DFT results

crystal & symmetry & case & theory & remark & result & expt. \\
\hline
Br1 Cl2 K1 & R$\bar{3}$m, rhombohedral & - & HSE06 & - & lowest optical-branch frequency at the BZ center (negative for an imaginary mode) 35.21 cm-1 & - \\
Ba1 Y1 Zn1 & P4/mmm, tetragonal & - & PET-MAD-S 1.6 (machine-learned potential) & - & lowest optical-branch frequency at the BZ center (negative for an imaginary mode) 37.58 cm-1 & - \\
Al1 Cu4 Ga1 S6 & Cm, monoclinic & -1.2% (001) biaxial strain & r2SCAN & - & maximum first-shell bond length around aluminum 2.290 Å; (001) out-of-plane strain 0.964 % & - \\
Ti6N2O & P-31m & - & PBEsol & - & formation energy from the elements -1.6 eV per atom & - \\
Mo1 S3 Se3 W2 & Cm, monoclinic & - & r2SCAN+D3(BJ) & - & formation energy from the elements -0.8 eV per atom & - \\
cubic barium dichloride & - & - & r2SCAN & - & atomic volume 33 Å³/atom & volume 32.95 Å³/atom (diffraction) \\
A15 V3Si & Pm-3n & +1.6% uniaxial strain along [111], other dimensions held & PBEsol & without LO-TO splitting & highest optical phonon frequency at Γ 353 cm-1 & - \\
Br1 H1 Se1 Tl2 & P2$_{1}$/m, monoclinic & +2.4% (001) biaxial strain & HSE06 & - & computed direct gap E$_{g}$,dir 2.244 eV & - \\